{"compound": "Si2SnGe", "space_group": "P-4m2", "method": "r2SCAN meta-GGA", "Hill shear modulus [GPa]": 50.89, "Hill Young's modulus EH [GPa]": 123.7, "elastic stiffness c11 [GPa]": 146.3, "elastic stiffness c12 [GPa]": 21.96, "elastic stiffness c13 [GPa]": 47.18}
{"compound": "Co3SeSn2S", "space_group": "R3m", "method": "SevenNet-l3i5 (machine-learned potential)", "Hill shear modulus [GPa]": 15.03, "Hill Young's modulus EH [GPa]": 42.20, "elastic stiffness c11 [GPa]": 132.4, "elastic stiffness c12 [GPa]": 72.61, "elastic stiffness c13 [GPa]": 54.49, "elastic stiffness c33 [GPa]": 73.87}
{"compound": "HgCd2SeTe2", "space_group": "I-4m2", "method": "Stillinger-Weber (force field)", "Hill shear modulus [GPa]": 20.48, "Hill Young's modulus EH [GPa]": 53.47, "elastic stiffness c11 [GPa]": 74.79, "elastic stiffness c12 [GPa]": 26.83, "elastic stiffness c13 [GPa]": 35.34, "elastic stiffness c33 [GPa]": 67.71}
{"compound": "Mn3Pt", "space_group": "Pm-3m", "method": "PET-OMat-S (machine-learned potential)", "remark": "not the ground state", "Hill shear modulus [GPa]": 86.16, "Hill Young's modulus EH [GPa]": 227.1, "elastic stiffness c11 [GPa]": 281.7, "elastic stiffness c12 [GPa]": 170.4, "elastic stiffness c44 [GPa]": 115.5, "Hill-averaged Poisson ratio": 0.318}
{"compound": "InGaN2", "space_group": "P3m1", "method": "SevenNet-l3i5+D3(BJ) (machine-learned potential)", "Hill shear modulus [GPa]": 63.57, "Hill Young's modulus EH [GPa]": 166.5, "elastic stiffness c11 [GPa]": 234.2, "elastic stiffness c12 [GPa]": 111.7, "elastic stiffness c13 [GPa]": 85.56, "elastic stiffness c33 [GPa]": 281.1}
{"compound": "ZrSiC2", "space_group": "R3m", "method": "PET-OMat-S (machine-learned potential)", "Hill shear modulus [GPa]": 54.39, "Hill Young's modulus EH [GPa]": 145.9, "elastic stiffness c11 [GPa]": 262.4, "elastic stiffness c12 [GPa]": 82.75, "elastic stiffness c13 [GPa]": 89.80, "elastic stiffness c33 [GPa]": 334.8}
{"compound": "W3Nb3PtAg", "space_group": "Pmmm", "method": "PET-MAD-S 1.6 (machine-learned potential)", "Hill shear modulus [GPa]": 66.94, "Hill Young's modulus EH [GPa]": 181.6, "Hill-averaged Poisson ratio": 0.357, "polycrystalline longitudinal elastic wave velocity vl [km/s]": 4.615, "transverse sound velocity vt of the polycrystalline aggregate [km/s]": 2.179, "Debye temperature from elastic wave velocities [K]": 285.7}
{"compound": "Hf3Ge3N8", "space_group": "R3", "method": "PET-OMat-S (machine-learned potential)", "Hill shear modulus [GPa]": 51.89, "Hill Young's modulus EH [GPa]": 135.6, "elastic stiffness c11 [GPa]": 150.2, "elastic stiffness c12 [GPa]": 65.38, "elastic stiffness c13 [GPa]": 96.34, "elastic stiffness c33 [GPa]": 323.4}
{"compound": "wurtzite MgO", "space_group": "P6_3mc", "method": "GGA-PBEsol", "Hill shear modulus [GPa]": 41.09, "Hill Young's modulus EH [GPa]": 110.0, "elastic stiffness c11 [GPa]": 195.3, "elastic stiffness c12 [GPa]": 104.2, "elastic stiffness c13 [GPa]": 99.87, "experiment": "MgO (Fm-3m): Young's modulus 300 GPa (298 K); MgO (periclase, Fm-3m): shear modulus 129.4 GPa"}
{"compound": "In4Ga2As3Sb3", "space_group": "P3m1", "method": "PET-MAD-S 1.6 (machine-learned potential)", "Hill shear modulus [GPa]": 24.50, "Hill Young's modulus EH [GPa]": 63.02, "elastic stiffness c11 [GPa]": 81.21, "elastic stiffness c12 [GPa]": 31.04, "elastic stiffness c13 [GPa]": 29.18, "elastic stiffness c33 [GPa]": 102.5}
{"compound": "FeAs2", "space_group": "Pnnm", "method": "GGA-PBE", "Hill shear modulus [GPa]": 112.8, "Hill Young's modulus EH [GPa]": 267.1, "Hill-averaged Poisson ratio": 0.183, "polycrystalline longitudinal elastic wave velocity vl [km/s]": 6.250, "transverse sound velocity vt of the polycrystalline aggregate [km/s]": 3.892}
{"compound": "InNa7O4", "space_group": "Cmmm", "method": "MACE-MPA-0 (machine-learned potential)", "Hill shear modulus [GPa]": 22.76, "Hill Young's modulus EH [GPa]": 56.92, "Hill-averaged Poisson ratio": 0.251, "polycrystalline longitudinal elastic wave velocity vl [km/s]": 5.142, "transverse sound velocity vt of the polycrystalline aggregate [km/s]": 2.967, "Debye temperature from elastic wave velocities [K]": 373.0}
{"compound": "HgSO4", "space_group": "Pmn21", "system": "on the lattice of CdSO4", "method": "SevenNet-l3i5 (machine-learned potential)", "Hill shear modulus [GPa]": 18.44, "Hill Young's modulus EH [GPa]": 50.69}
{"compound": "MgZr2O5", "space_group": "Cmcm", "method": "rigid-ion Morse (force field)", "Hill shear modulus [GPa]": 68.70, "Hill Young's modulus EH [GPa]": 180.5, "Hill-averaged Poisson ratio": 0.314, "polycrystalline longitudinal elastic wave velocity vl [km/s]": 7.666, "transverse sound velocity vt of the polycrystalline aggregate [km/s]": 3.993, "Debye temperature from elastic wave velocities [K]": 554.4}
{"compound": "Sc8YInN10", "space_group": "P-1", "method": "MACE-MPA-0 (machine-learned potential)", "Hill shear modulus [GPa]": 140.2, "Hill Young's modulus EH [GPa]": 332.9, "Hill-averaged Poisson ratio": 0.187, "polycrystalline longitudinal elastic wave velocity vl [km/s]": 8.633, "transverse sound velocity vt of the polycrystalline aggregate [km/s]": 5.357, "Debye temperature from elastic wave velocities [K]": 769.0}
{"compound": "InNaO", "space_group": "P4/mmm", "method": "MACE-MPA-0 (machine-learned potential)", "Hill shear modulus [GPa]": 37.90, "Hill Young's modulus EH [GPa]": 94.29, "maximum zone-centre vibrational frequency of the computational cell [cm⁻¹]": 375.7, "Hill-averaged Poisson ratio": 0.244, "polycrystalline longitudinal elastic wave velocity vl [km/s]": 4.691, "transverse sound velocity vt of the polycrystalline aggregate [km/s]": 2.730}
{"compound": "MgHg7S6Se2", "space_group": "P3m1", "method": "PET-MAD-S 1.6 (machine-learned potential)", "Hill shear modulus [GPa]": 13.63, "Hill Young's modulus EH [GPa]": 37.63, "elastic stiffness c11 [GPa]": 71.91, "elastic stiffness c12 [GPa]": 46.74, "elastic stiffness c13 [GPa]": 37.66, "elastic stiffness c33 [GPa]": 82.06}
{"compound": "SrSnHf2O6", "space_group": "P4/mmm", "method": "MACE-MPA-0 (machine-learned potential)", "Hill shear modulus [GPa]": 74.97, "Hill Young's modulus EH [GPa]": 195.6, "elastic stiffness c11 [GPa]": 324.3, "elastic stiffness c12 [GPa]": 89.64, "elastic stiffness c13 [GPa]": 87.65, "elastic stiffness c33 [GPa]": 325.4}
{"compound": "rock-salt NbC", "space_group": "Fm-3m", "method": "PET-OMAD-S (machine-learned potential)", "Hill shear modulus [GPa]": 133.2, "Hill Young's modulus EH [GPa]": 342.2, "elastic stiffness c11 [GPa]": 535.1, "elastic stiffness c12 [GPa]": 129.6, "elastic stiffness c44 [GPa]": 99.93, "Hill-averaged Poisson ratio": 0.284, "experiment": "shear modulus 167 GPa (average shear modulus), Young's modulus 580 GPa, C11 620 GPa (rock salt, single crystal), C12 200 GPa (rock salt, single crystal), C44 150 GPa (rock salt, single crystal), Poisson's ratio 0.22 (298 K)"}
{"compound": "trigonal Te", "space_group": "P3121", "method": "PBEsol+D3", "remark": "doubtful", "Hill shear modulus [GPa]": 25.88, "Hill Young's modulus EH [GPa]": 63.69, "elastic stiffness c11 [GPa]": 62.98, "elastic stiffness c12 [GPa]": 15.10, "elastic stiffness c13 [GPa]": 31.82, "elastic stiffness c33 [GPa]": 82.08, "experiment": "shear modulus 16 GPa (trigonal), Young's modulus 41.369 GPa, C11 33 GPa (single crystal), C12 8.45 GPa (single crystal), C13 24.9 GPa (trigonal, single crystal, constant electric field), C33 70.8 GPa (trigonal, single crystal, 298 K)"}
{"compound": "PtGa2", "space_group": "Fm-3m", "system": "lattice fixed to that of PtSn2", "method": "PET-OMat-S (machine-learned potential)", "Hill shear modulus [GPa]": 16.77, "Hill Young's modulus EH [GPa]": 36.47, "elastic stiffness c11 [GPa]": 39.74, "elastic stiffness c12 [GPa]": 2.24, "elastic stiffness c44 [GPa]": 15.57}
{"compound": "Ga2SeS", "space_group": "P-6m2", "method": "PBE+D3(BJ)", "Hill shear modulus [GPa]": 19.90, "Hill Young's modulus EH [GPa]": 49.56, "elastic stiffness c11 [GPa]": 100.8, "elastic stiffness c12 [GPa]": 25.77, "elastic stiffness c13 [GPa]": 9.82}
{"compound": "Zn4HgTe5", "space_group": "Imm2", "method": "DFT-LDA", "Hill shear modulus [GPa]": 23.46, "Hill Young's modulus EH [GPa]": 61.35, "Hill-averaged Poisson ratio": 0.308, "polycrystalline longitudinal elastic wave velocity vl [km/s]": 3.631, "transverse sound velocity vt of the polycrystalline aggregate [km/s]": 1.914}
{"compound": "YIn2N3", "space_group": "P-3m1", "method": "PET-MAD-S 1.6 (machine-learned potential)", "Hill shear modulus [GPa]": 96.16, "Hill Young's modulus EH [GPa]": 242.1, "elastic stiffness c11 [GPa]": 323.1, "elastic stiffness c12 [GPa]": 104.1, "elastic stiffness c13 [GPa]": 82.73, "elastic stiffness c33 [GPa]": 321.6}